Computed values

* V3Te2 (#139), substitutional P on the Te site (P_Te), 1 in 10: r2SCAN density of states within about 0.4 eV of the Fermi level 0.710 states/eV per atom
* ordered Mg0.75Zn0.125Cd0.125Pt (#65): r2SCAN density of states within about 0.4 eV of the Fermi level 0.216 states/eV per atom, energy of mixing from Mg3Pt4Zn and Mg3Pt4Cd in the I4/mmm structure 4.925 meV/atom
* CaNi2AlGa (#22): LDA density of states within about 0.4 eV of the Fermi level 0.579 states/eV per atom
* Fe3GeTe2 (P63/mmc): HSE06+D3(BJ) density of states within about 0.4 eV of the Fermi level 0.289 states/eV per atom, spin polarisation near the Fermi level -9.52 %, largest spin moment on one atom 3.165 μB; vs experimental value: ordered moment 1.625 μB (for Fe, saturation moment per Fe at 0 K)
* Sc10In3Te3 (#189), neutral Sc-site vacancy (VSc) (next to 3 In, 10 Sc and 2 Te), 32-atom cell: PBEsol density of states within about 0.4 eV of the Fermi level 0.941 states/eV per atom
* 1T-NbS2: r²SCAN+rVV10 density of states within about 0.4 eV of the Fermi level 0.520 states/eV per atom
* Ti3Ni3Ge2Si (#189), neutral Si-on-Ge antisite (SiGe), 27-atom cell: PBEsol density of states within about 0.4 eV of the Fermi level 0.708 states/eV per atom
* Mg6IrBi2 (#157): r²SCAN+rVV10 density of states within about 0.4 eV of the Fermi level 0.352 states/eV per atom